compound	space group	case	theory	result	lab value
orthorhombic SeTe5Zn6	Pmm2, no. 25	-	Stillinger-Weber (force field)	volume 27.4 Å³/atom	-
trigonal CGe9Si2	P3m1, no. 156	-	PET-MAD-S 1.6 (machine-learned potential)	formation energy 0.24 eV/atom	-
CaPtGe	Imm2	at 1.5 GPa	HSE06	volume 19.5 Å³/atom	CaPtGe (Pnma) at ambient pressure: volume 19.59 Å³/atom (diffraction)
rhombohedral CsTe2Y	R3m, no. 160	-	PBEsol	bulk modulus 29 GPa	-
triclinic AgAlTe3Zn	P1, no. 1	-	r²SCAN	calculated band gap 1.12 eV	-
Nb2W	I4/mmm	-	r²SCAN	lattice constant a 3.244 Å; lattice constant c 9.813 Å; density 11.89 g/cm³; mean distance to the nearest neighbour 2.790 Å	-
tetragonal CsFI	I4/mmm, no. 139	lattice fixed to that of CsBrF	HSE06	mean distance to the nearest neighbour 2.568 Å; mean distance from the I site to its 2 nearest neighbours 2.582 Å	-
trigonal AsIn3P2	P-3m1, no. 164	-	r²SCAN	volume 21.5 Å³/atom	-